Computed values

Crystal  Symmetry  System  Theory  Remark  Result  measured
RuCuAl4  P4/nmm  +2% biaxial strain in the (001) plane  PW91  -  density of electronic states g(E) within roughly 0.4 eV on either side of the Fermi level 0.429 states/eV per atom; energy relative to the unstrained structure 6.659 meV/atom; average of the two in-plane principal stresses (tension taken as positive) 3.288 GPa  -
Ag (silver)  #12  (001)-plane biaxial strain: -2.4%  WC  -  density of electronic states g(E) within roughly 0.2 eV on either side of the Fermi level 0.273 states/eV per atom; average Fermi velocity 13.95 10⁵ m/s  -
YMn2Sb2  #164  -  PET-OMat-S (machine-learned potential)  -  formation energy -0.3 eV atom⁻¹  -
TiSiO4 (titanium orthosilicate)  #82  (110)-plane biaxial strain: -0.5%  PBE  doubtful  directionally averaged hole effective mass (harmonic mean) 1.665 mₑ  -
zinc-blende silver iodide  -  initial structure: I-4m2  GFN1-xTB (tight binding)  -  energy difference ΔE with respect to the P4/nmm phase -197.8 meV/atom  -
TaNb2W3  #1  -  PBEsol  -  formation energy -0.1 eV atom⁻¹  -
VTi3Si2Ge2  Pmmm  -  PBEsol  without LO-TO splitting  highest optical phonon frequency at Γ 395 1/cm  -
Mn6GaGe  #123  -  PET-OMat-S (machine-learned potential)  without LO-TO splitting  highest optical phonon frequency at Γ 292 1/cm  -
MnZn  #221  -  CHGNet 0.3.0 (machine-learned potential)  -  Hill-averaged shear modulus G_H 25.46 GPa; E_Hill 62.20 GPa; c11 47.78 GPa; c12 31.97 GPa; c44 52.70 GPa; Voigt-Reuss-Hill Poisson ratio ν_VRH 0.222  -
Zr7NbC4  #160  -  rev-vdW-DF2  doubtful: it includes the strain energy of another functional's geometry  formation energy -0.7 eV atom⁻¹  -
PbCdTe2  #166  -  PET-MAD-S 1.6 (machine-learned potential)  -  formation energy -0.5 eV atom⁻¹  -
MgZn2-type TiZn2  -  (0001)-plane biaxial strain: -1.5%  PET-OMat-S (machine-learned potential)  -  volume 15 A^3/atom  unstrained TiZn2 (P63/mmc): volume = 15.19 Å³/atom (diffraction)